Calculated properties

Pa3Sb4 [No. 220] (uniaxial strain ε = +1% along [110]) was studied in DFT-r2SCAN, where its electronic density of states near the Fermi level (within about 0.4 eV) equals 2.254 states/eV per atom, its ΔE vs. the undeformed cell equals 0.970 meV/atom and its uniaxial normal stress (compression negative) equals 1.073 GPa.
Within DFT-PBEsol, NbMoCN [No. 156] (uniaxial strain ε = +1% along [1-100]) is found to have an electronic density of states near the Fermi level (within about 0.2 eV) of 0.299 states/eV per atom, a ΔE vs. the undeformed cell of 1.272 meV/atom and a uniaxial normal stress (compression negative) of 3.887 GPa.
GeSi2N4 [No. 11] (-3% biaxial strain in (001), no Poisson relaxation) was studied in PET-OMAD-S (machine-learned potential), where its ΔE vs. the undeformed cell equals 33.36 meV/atom and its mean in-plane normal stress in the tension-positive convention equals -17.02 GPa.
Pb3P2O8 [C2] was studied in DFT-PBEsol, where its CBM effective mass equals 0.73 m0.
NbMoCo6 [No. 187] was studied in LDA (VWN), where its electronic density of states near the Fermi level (within about 0.2 eV) equals 1.034 states/eV per atom and its maximum local spin moment equals 0.000 Bohr magnetons.
Within rVV10, SrSnO2 [Cmc21] is found to have a CBM effective mass of 0.35 m0.
Within SevenNet-0 (machine-learned potential), Nb4CN3 [P-3m1] is found to have a bulk modulus B0 of 285 GPa.
Within DFT-PBE, LiBi2NbO6 [No. 6] (+3% biaxial strain in (010), no Poisson relaxation) is found to have a theoretical energy band gap of 2.5 eV.
Within DFT-r2SCAN, Rb2Li3FeO4 [No. 72] is found to have a theoretical band gap on the k-point mesh, which may exceed the true gap (0 if below 0.1 eV) of 1.94 eV.
Ca6PAs3 [No. 166] was studied in DFT (LDA), where its V/N equals 30 Å³ per atom.
Within HSE06@PBE, RbGaO2 [No. 227] is found to have a theoretical energy band gap of 4.3 eV.
Within DFT-PBE, FePtPdNi [No. 47] (+3% biaxial strain in (001), no Poisson relaxation) is found to have an average nearest-neighbor distance of 2.705 angstrom, a minimum first-shell distance around Pd of 2.705 angstrom and a maximum first-shell Pd–neighbour separation r_max of 2.767 angstrom.
Within DFT-PBE, HfZr3O8 [No. 115] is found to have an E_f of -3.4 eV per atom.
Ag2Cu3NiIn2 [No. 160] (at 3 GPa) was studied in vdW-DF-cx, where its electronic density of states near the Fermi level (within about 0.2 eV) equals 0.331 states/eV per atom.
Ru3Rh [No. 221] (+3% biaxial strain in (110), no Poisson relaxation) was studied in PET-MAD-S 1.6 (machine-learned potential), where its lowest optical-branch frequency at the BZ center (negative for an imaginary mode) equals 42.07 cm-1.
Within LAK, Co6GeSi5 [Pmm2] is found to have an electronic density of states near the Fermi level (within about 0.4 eV) of 0.394 states/eV per atom, a spin polarisation of the electronic states near the Fermi level of -38.08 % and a maximum local spin moment of 0.824 Bohr magnetons.
Ti4HfCN4 [No. 160] ((0001) plane strained biaxially by -2.25%) was studied in r²SCAN+SOC, where its V/N equals 10 Å³ per atom.
6H-SiC [P63mc] (started as P63mc (form 2)) was studied in vdW-DF-cx, where its polycrystalline shear modulus in the Voigt-Reuss-Hill approximation equals 188.1 GPa, its Young's modulus (Voigt–Reuss–Hill average) equals 438.2 GPa, its energy relative to the P-6m2 phase equals -603.0 meV/atom, its Poisson's ratio (Voigt–Reuss–Hill average) equals 0.165 and its Vickers hardness predicted by an empirical model equals 28.40 GPa. Experimentally, SiC (P63mc) has a shear modulus of 194 GPa (6H, ceramic, representative of fully dense polycrystal), a Young's modulus of 448 GPa (6H), a Poisson's ratio of 0.16 (α (mainly 6H), ceramic, hot-pressed, Al-based sintering aid, ultrasonic wave speeds) and a Knoop hardness of 2480 kgf/mm² (6H).
Hg2TeS [No. 166] (constrained to the Pb2TeS lattice) was studied in DFT-PBE, where its electronic density of states near the Fermi level (within about 0.2 eV) equals 0.693 states/eV per atom, its average band velocity magnitude at EF equals 4.140 10⁵ m/s, its elastic stiffness coefficient c11 equals 16.94 GPa, its elastic stiffness coefficient c12 equals 17.48 GPa, its elastic stiffness coefficient c13 equals 7.47 GPa and its elastic stiffness coefficient c33 equals 29.10 GPa.
Cs2Pb2Cl3Br3 [No. 115] was studied in DFT-PBEsol, where its directionally averaged hole effective mass (harmonic mean) equals 0.189 m0.
PbZnSe2 [No. 156] was studied in DFT-PBEsol, where its E_f equals -0.4 eV per atom.
Within DFT (LDA), W4S5Se3 [No. 6] (+3% biaxial strain in (001), no Poisson relaxation) is found to have a directionally averaged hole effective mass (harmonic mean) of 0.675 m0.
Within r²SCAN+D3(BJ), Mo2S3Se [P21/m] (-1.2% biaxial strain in the (001) plane) is found to have a V/N of 18 Å³ per atom.
A 2D slab of WMoO6 (under an in-plane biaxial strain of +1.6%) was studied in HSE06@PBE (remark: doubtful), where its VBM depth below vacuum equals 9.4 eV.
YIn2GaN4 [No. 139] was studied in PET-OMAD-S (machine-learned potential), where its polycrystalline shear modulus in the Voigt-Reuss-Hill approximation equals 104.2 GPa, its Young's modulus (Voigt–Reuss–Hill average) equals 260.4 GPa, its elastic stiffness coefficient c11 equals 268.9 GPa, its elastic stiffness coefficient c12 equals 90.85 GPa, its elastic stiffness coefficient c13 equals 127.6 GPa and its elastic stiffness coefficient c33 equals 359.5 GPa.
Within DFT-PBEsol, LiCr3O8 [No. 58] (uniaxial strain ε = +2% along [001]) (remark: not the ground state) is found to have a magnetic moment per atom of 0.2 μB/atom.
Within DFT-PBEsol, HfZrO4 [Cmmm] (at 12 GPa) is found to have a V/N of 12 Å³ per atom.
Within DFT-PBE, Mn2PI [No. 166] is found to have a directionally averaged hole effective mass (harmonic mean) of 0.488 m0 and a maximum local spin moment of 3.735 Bohr magnetons.
KLaSn2O6 [No. 123] ((001) plane strained biaxially by +2.4%) was studied in MACE-MPA-0 (machine-learned potential), where its ΔE vs. the undeformed cell equals 13.23 meV/atom and its mean in-plane normal stress in the tension-positive convention equals 6.130 GPa.
rock-salt cadmium(II) telluride (uniaxial strain ε = -2.25% along [110]) was studied in PET-OMat-S (machine-learned potential), where its ΔE vs. the undeformed cell equals 2.192 meV/atom and its uniaxial normal stress (compression negative) equals -1.062 GPa.
Within MACE-MPA-0 (machine-learned potential), cubic strontium nickel tungstate (at 2 GPa) is found to have a V/N of 13 Å³ per atom. Measurements on Sr2NiWO6 (I4/m) at ambient pressure find a volume of 12.22 Å³/atom (diffraction).
Ga3AlN4 [No. 156] was studied in DFT-PBE, where its lattice parameter a equals 3.195 angstrom, its c-axis length equals 10.39 angstrom, its mass density equals 5.282 g/cm3 and its average nearest-neighbor distance equals 1.942 angstrom.